Computed values

- GaIn2N4Sc (C2/m, #12): r2SCAN static k value 65
- Al2BaO7Sb2 (R32, #155), +1.2% uniaxial strain along [11-20]: r2SCAN static k value 8
- α-P2Zn (P43212, #96), +3% biaxial strain in the (001) plane, other dimensions held: PBEsol static k value 11; vs experiment: unstrained P2Zn (P21/c): static permittivity 9.3 (along c)
- BrF6K (R-3, #148): r²SCAN+D4 static k value 8